orthorhombic VRuRh3Ir (#38)
functional: r2SCAN, from the optical spectrum
free-carrier plasma frequency ω_p: 5.66 eV

tetragonal LiTiO2 (#141)
functional: r2SCAN, from the optical spectrum
free-carrier plasma frequency ω_p: 2.75 eV

rhombohedral Cu11Zn4GeSe16 (#160), wavelength: 555, thickness: 200
functional: r2SCAN, from the optical spectrum
free-carrier plasma frequency ω_p: 2.03 eV

Cs9Pt3In5 (P-6m2), wavelength: 633, thickness: 10
functional: r2SCAN, from the optical spectrum
free-carrier plasma frequency ω_p: 2.49 eV

Bi2Te3-type indium sesquitelluride
functional: r2SCAN, from the optical spectrum
free-carrier plasma frequency ω_p: 2.80 eV

orthorhombic Ta9As (#63)
functional: r2SCAN+rVV10, from the optical spectrum
free-carrier plasma frequency ω_p: 4.02 eV

tetragonal Ca4ZrIr (#129), wavelength: 633, thickness: 10
functional: PBEsol, from the optical spectrum
free-carrier plasma frequency ω_p: 2.59 eV

tetragonal yttrium disulfide (YS2) (#129)
functional: r2SCAN, from the optical spectrum
free-carrier plasma frequency ω_p: 5.51 eV

K5Ba2Te3 (R3m)
functional: r2SCAN+rVV10, from the optical spectrum
free-carrier plasma frequency ω_p: 2.19 eV

rhombohedral platinum ditelluride (PtTe2) (#166)
functional: r2SCAN, from the optical spectrum
free-carrier plasma frequency ω_p: 2.58 eV
measured: PtTe2 (P-3m1): plasma energy = 3.43 eV (in the basal plane, at 10 K, from infrared reflectivity, on a single crystal)

hexagonal Sc4Si7 (#187), wavelength: 633, thickness: 10
functional: PBEsol, from the optical spectrum
free-carrier plasma frequency ω_p: 2.88 eV

cubic Sc3O4 (#227)
functional: r2SCAN, from the optical spectrum
free-carrier plasma frequency ω_p: 2.84 eV